We ran HISS+SOC on tetragonal Na2TlPO4(100) surface in I-42m, no. 121 (14.1 Å thick layer) and found that its theoretical energy gap is 3.67 eV.
We ran HISS+SOC on the (110) surface of NaLi2Sb in Fm-3m (16.7 Å film) and found that its theoretical energy gap is 1.41 eV.
When monoclinic MgCd2STe2(010) surface in Cm, no. 8 (6.6 Å thick layer) is calculated with HSE, the theoretical energy gap is 2.76 eV.
When rhombohedral YTaN2(10-10) surface in R-3m, no. 166 (3.7 Å thick layer) is calculated with HSE, the theoretical energy gap is 0.00 eV.
When monoclinic BaSnNb2O8(100) surface in C2/m, no. 12 (9.0 Å thick layer) is calculated with HISS+SOC, the theoretical energy gap is 3.49 eV.
When the (100) surface of Ti2Ru in I4/mmm (7.6 Å film) is calculated with HSE, the theoretical energy gap is 0.00 eV.
When a two-dimensional structure of monoclinic ZrTi2Sn2Se10 in C2/m, no. 12 (2 layers thick) is calculated with r²SCAN, the theoretical energy gap is 0.40 eV.
We ran HSE on tetragonal RbNa2SbO4(100) surface in I-42m, no. 121 (8.9 Å thick layer) and found that its theoretical energy gap is 4.15 eV.
When a film with its surfaces parallel to the (001) planes of BaCaSn (ca. 10 Å thick, outermost barium exchanged for strontium) is calculated with HISS, the theoretical energy gap is 0.64 eV.
We ran HSEsol on Sr4SiGe3F4 in Pm and found that its theoretical energy gap is 1.18 eV.
When rhombohedral RbLaS2(11-20) surface in R-3m, no. 166 (6.4 Å thick layer) is calculated with SCAN+rVV10, the theoretical energy gap is 2.26 eV. Measurements on RbLaS2 (R-3m) find an optical gap of 3.84 eV (at room temperature, from photoluminescence excitation spectra, on an Eu-doped single crystal).
When hexagonal KSrBi in P63/mmc, no. 194 is calculated with HSE, the theoretical energy gap is 0.22 eV.
We ran HSE on the (100) surface of Cd2Zn3SSe4 in C2 (9.1 Å film) and found that its theoretical energy gap is 1.94 eV.
When the (100) surface of InGa2As2Sb in Imm2 (6.3 Å film) is calculated with HSE03, the theoretical energy gap is 0.62 eV.
We ran HSE on monoclinic CaMgAuAl in C2/m, no. 12 and found that its theoretical energy gap is 0.00 eV.
We ran HSEsol on rhombohedral SrMg2Au4Al(10-10) surface in R-3m, no. 166 (5.2 Å thick layer) and found that its theoretical energy gap is 0.00 eV.
We ran r²SCAN on the (100) surface of Na2ZnPH in P21/m (6.0 Å film) and found that its theoretical energy gap is 1.23 eV.
When tetragonal Rb2CuAuCl2Br4 in I4/mmm, no. 139 is calculated with HSE (remark: doubtful: two programs disagree under PBEsol), the theoretical energy gap is 1.21 eV.
When the (101) surface of Ta5Mo4Pt in P4/mmm (12.6 Å film) is calculated with r²SCAN, the theoretical energy gap is 0.00 eV.
When Li3Bi in Cmcm is calculated with HSE, the theoretical energy gap is 0.79 eV. Experiment gives Li3Bi (Fm-3m) a band gap of 0.7 eV (thermal gap).
When a film with its surfaces parallel to the (110) planes of Ru2AuAl3 (about 11 Å thick, orientation given in the ordered crystal's axes, with indium in place of the outermost aluminum) is calculated with HSE, the theoretical energy gap is 0.00 eV.
When fergusonite LuNbO4 in C2/c, no. 15 is calculated with HSE, the theoretical energy gap is 5.30 eV.
When tetragonal Nb6WPt(100) surface in I4/mmm, no. 139 (4.6 Å thick layer) is calculated with SOGGA, the theoretical energy gap is 0.00 eV.
When the (010) surface of Ag2ZnGeS4 in Pmn21 (13.9 Å film) is calculated with HSE03, the theoretical energy gap is 1.94 eV. In the lab, bulk Ag2ZnGeS4 (phase not stated) shows a band gap of 2.5 eV (powder).